Calculated properties

## Sn2O3 (P21/c), -2.25% biaxial strain in the (001) plane
r2SCAN results
theoretical band gap: 1.6 eV

## CaAl2S4 (I422)
DD-RSH-CAM results
theoretical band gap: 5.4 eV
observed: CaAl2S4 (Fddd): optical gap = 4.83 eV (at 13 K, by optical absorption, on a single crystal)

## InNbO4 (C2/m), on the lattice of GaNbO4
HSE06 results
theoretical band gap: 5.2 eV

## InTe (indium(II) telluride) (R3̄m), ε_biax = -1.6% in the (0001) plane
PBE0 results
theoretical band gap: 1.6 eV
observed: unstrained InTe (tetragonal TlSe-type, I4/mcm): band gap = 0.4 eV (77 K, scanning tunnelling spectroscopy)